Q: What does PBEsol, at 300 K with vibrations, on the crystal relaxed again in that give for rock-salt BaS [Fm-3m]?
A: The volume is 32 Å³ per atom.
As measured, it has a volume of 32.58 Å³/atom (diffraction).

Task: estimate the DFT (LDA) result for Cu2Rb2S4Ti [#132].
Answer: volume 21 Å³ per atom
In experiments on Cu2Rb2S4Ti (P42/mcm), the volume is 22.95 Å³/atom (153 K, diffraction).